Simulation summary

orthorhombic dichromium boride (Cr<sub>2</sub>B) [Fddd, No. 70], (010) facet, slab thickness = 5.5 Å / DFT-HSE06 / computed band gap: 0.00 eV [measured: bulk Cr2B (Fddd): band gap 0 eV (a metal, no gap)]
Sb2STe2, neutral S vacancy (3-fold site) in a sheet, 40-atom cell / DFT-HSE06 / thickness t measured between outermost atomic centres: 7.717 angstrom / mean radial shift ⟨Δr⟩ of the defect's first neighbours (negative if inward): -0.235 angstrom
tetragonal Ta<sub>4</sub>FeP [P4/mcc, No. 124], niobium dopant on a tantalum site (NbTa), 1/16 substitution / DFT-PBEsol / average DOS within approximately ±0.4 eV of the Fermi level: 0.854 states/eV per atom
cubic SnGe<sub>2</sub>N<sub>4</sub> [Fd-3m, No. 227], neutral germanium vacancy (VGe), 28-atom cell, μ<sub>i</sub> = μ<sub>i</sub>(pure element) / DFT-r2SCAN / E<sub>form</sub>: 7.78 eV
Fr4NaLi3Te4 [I-42m] / DFT-HSE06 / cell volume per atom: 37.9 Å^3/atom
Na5NpO6 [C2/m], neutral O vacancy (site 2 of 2), 36-atom cell / PBE0-1/3 / computed E<sub>gap</sub> (HOMO-LUMO): 3.755 eV / M<sub>tot</sub> per cell: 2 Bohr magnetons / maximum site-projected spin moment: 1.025 Bohr magnetons
CaInVF6 [P312], neutral Cu interstitial, 27-atom cell, from the pure elements / DFT-r2SCAN (remark: doubtful: it includes the strain energy of another functional's geometry) / E<sub>form</sub>: 1.97 eV
(100)-oriented tetragonal In<sub>3</sub>NSb<sub>2</sub> surface [I-4m2, No. 119], slab thickness = 4.2 Å / HISS+SOC (remark: doubtful: it includes the strain energy of another functional's geometry) / surface energy γ: 0.34 J/m²
Sr3Bi2O [Cmcm], (110) surface, 3.8 Å film / r2SCAN+D3(BJ) / E<sub>vac</sub> − E<sub>F</sub>: 3.75 eV
rhombohedral CdAt<sub>2</sub> [R-3m, No. 166] / PET-MAD-S 1.6+D3(BJ) (machine-learned potential) / formation enthalpy: -0.70 eV/atom
tetragonal Hf<sub>4</sub>PdCu [P4/mmm, No. 123] / DFT-PBEsol / average DOS within approximately ±0.4 eV of the Fermi level: 0.635 states/eV per atom
rhombohedral SnSb<sub>2</sub>Te<sub>4</sub> [R-3m, No. 166], tantalum dopant on a tin site (TaSn), 1/4 substitution / PBEsol+SOC (remark: doubtful: the moment doesn't fit the electron count, so bands are partly filled on this k-mesh) / M<sub>tot</sub> per cell: 1.935 Bohr magnetons / maximum site-projected spin moment: 0.955 Bohr magnetons / maximum absolute m<sub>orb</sub> over all atomic sites: 0.403 Bohr magnetons
rhombohedral Na<sub>3</sub>LuCl<sub>6</sub> [R3, No. 146], neutral sodium vacancy (VNa) (site 2 of 3), 30-atom supercell / TASK / M<sub>tot</sub> per cell: 1 Bohr magnetons / maximum site-projected spin moment: 0.142 Bohr magnetons
YGa3Al2 [P-3m1] / DFT-PBEsol (remark: without LO-TO splitting) / top zone-centre optical mode: 269 cm⁻¹
InSnI3 [C2/m] / DFT-HSE06 / computed minimum direct band gap: 2.106 eV
(010)-oriented orthorhombic ordered PtGe<sub>0.5</sub>Si<sub>0.5</sub> surface [Pmc2<sub>1</sub>, No. 26], slab thickness = 12.0 Å / DFT-r2SCAN / surface energy γ: 1.88 J/m²